Task: estimate the DFT-LDA result for HgBeS2 (Pmc2_1).
Answer: energy of formation -0.67 eV/atom

Q: What does PET-OMAD-S (machine-learned potential) give for PbSi2Ge (Cm)?
A: The shear modulus (Hill average) is 26.00 GPa, the Young's modulus (Hill average) is 67.67 GPa, the highest zone-centre vibration of the computed cell is 431.2 cm⁻¹, the energy of mixing from PbSi3 and PbGe3 in the C2/m structure is 6.927 meV/atom, the Poisson's ratio (Hill average) is 0.301 and the longitudinal speed of sound in a polycrystal is 4.048 km/s.

Q: What does AM05 give for GaTa2C MAX phase (biaxially strained by -2.4% in the (0001) plane)?
A: The volume is 13.6 Å³/atom.

Task: estimate the DFT-LDA result for In3BPSb3 (R3m) (remark: doubtful: it includes the strain energy of another functional's geometry).
Answer: energy of formation 0.21 eV/atom

Task: estimate the vdW-DF2 result for ZrSe2I2 (C2/m).
Answer: hole mass (harmonic mean over directions) 1.771 m_e

Q: What does TPSS give for Mo2NbTaC2 (P3m1)?
A: The calculated band gap is 0.00 eV.

Q: What does HSE12s+SOC give for SrCu2Te2 (I4/mmm) (+2.4% uniaxial strain along [100])?
A: The calculated band gap is 0.99 eV.

Task: estimate the DFT-LDA result for SrCaAuCu (Amm2).
Answer: calculated band gap 0.00 eV

Q: What does r2SCAN meta-GGA give for CuNiLaCa (Amm2)?
A: The volume is 23.2 Å³/atom.

Q: What does r2SCAN meta-GGA give for CsCl2 (I4/mmm)?
A: The static permittivity is 9.2.

Q: What does r2SCAN+D3(BJ) give for InSbS3 (Cmc21) (+2.4% uniaxial strain along [010], other dimensions held)?
A: The calculated band gap is 0.86 eV.

Q: What does MS2 give for IrRu3 (P-6m2)?
A: The density of states within about 0.2 eV of the Fermi level is 0.747 states/eV per atom, the mean Fermi velocity is 6.107 10⁵ m/s and the energy relative to the P63/mmc structure is 27.49 meV/atom.

Task: estimate the BLYP result for GaInSbAs (P4/nmm) (remark: doubtful).
Answer: density of states within about 0.2 eV of the Fermi level 0.354 states/eV per atom

Task: estimate the r2SCAN meta-GGA result for MgPb5SSe5 (P2/m) (+4.5% biaxial strain in the (001) plane).
Answer: lowest optical phonon at the zone centre (negative if imaginary) -46.55 cm⁻¹

Q: What does r2SCAN meta-GGA give for AgScSSe (Cm) (biaxially strained by -2% in the (010) plane)?
A: The lowest optical phonon at the zone centre (negative if imaginary) is 53.89 cm⁻¹.

Q: What does r2SCAN meta-GGA give for Zn2InZr (I-4m2)?
A: The density of states within about 0.2 eV of the Fermi level is 0.746 states/eV per atom, the mean Fermi velocity is 4.567 10⁵ m/s, the Drude plasma energy (mean over directions) is 5.348 eV, the Drude plasma energy (in the basal plane) is 5.011 eV, the Drude plasma energy (along c) is 5.964 eV and the resistivity times mean free path, ρλ (mean over directions) is 9.235 10⁻¹⁶ Ω m².

Experiment gives SrHfO3 (Pnma) a band gap of 6.1 eV (film, spectroscopic ellipsometry).
Task: estimate the HSE06 hybrid DFT result for SrHfO3 (Cmcm) (+3% biaxial strain in the (001) plane, other dimensions held).
Answer: calculated smallest direct gap 4.767 eV

Q: What does r2SCAN meta-GGA give for BeMg3Se2Te2 (Pmm2)?
A: The lowest optical phonon at the zone centre (negative if imaginary) is 43.57 cm⁻¹, the mean electronic relative permittivity is 5.053 and the long-wavelength refractive index (mean over directions) is 2.248.

Task: estimate the DFT (PBEsol) result for AuZnV6 (Pm-3).
Answer: volume 13.5 Å³/atom

Q: What does DFT (PBEsol) give for GaAl5N5P (P3m1) (+2% biaxial strain in the (0001) plane)?
A: The volume is 12.1 Å³/atom.

Q: What does HSE06 hybrid DFT give for Ga2Ag2LaSr (P-3m1) (remark: doubtful: it relaxed to a cell whose proportions differ from the given one's by over 8%; without LO-TO splitting)?
A: The top optical phonon is 153 cm-1.

Task: estimate the r2SCAN meta-GGA result for Ti4Zr4SiGe3 (I4mm) (remark: without LO-TO splitting).
Answer: top optical phonon 346 cm-1

Q: What does PET-OMAD-S+D3(BJ) (machine-learned potential) give for Zr3SeS5 (R3)?
A: The volume is 20.8 Å³/atom.

Task: estimate the GFN1-xTB (tight binding) result for ZrS3 (P2_1/m) (-3.6% biaxial strain parallel to (001), zero out-of-plane strain) (remark: doubtful: it relaxed to a cell whose proportions differ from the given one's by over 8%).
Answer: energy relative to the unstrained cell 25.62 meV/atom and mean in-plane stress, positive in tension -6.675 GPa

Q: What does DFT-LDA give for GaAlP2Te6Se2 (P1)?
A: The calculated band gap is 0.35 eV.

Q: What does r2SCAN+D3(BJ)-ATM give for IrRbS2 (R-3m) (at the lattice parameters of KIrS2)?
A: The static permittivity is 9.4.

Task: estimate the DFT-LDA result for NbTiS3Te (P3m1).
Answer: density of states within about 0.2 eV of the Fermi level 0.750 states/eV per atom

In the lab, Te (P3121) shows a volume of 33.94 Å³/atom (diffraction).
Task: estimate the DFT-LDA result for Te (Cmmm).
Answer: volume 30.4 Å³/atom

Task: estimate the r2SCAN meta-GGA result for CaMg7SeSTe6 (Pm).
Answer: mean distance from Mg to its 4 nearest neighbours 2.736 Å and mean distance from Ca to its 4 nearest neighbours 2.976 Å

Q: What does HSE12s+SOC give for Al2AgNi (R3m)?
A: The volume is 14.8 Å³/atom.

Q: What does MS-B86bl give for CuAl2-type Zr2Rh?
A: The volume is 19.9 Å³/atom.

Task: estimate the DFT-LDA result for Al2InSb3 (Pmn2_1).
Answer: volume 30.0 Å³/atom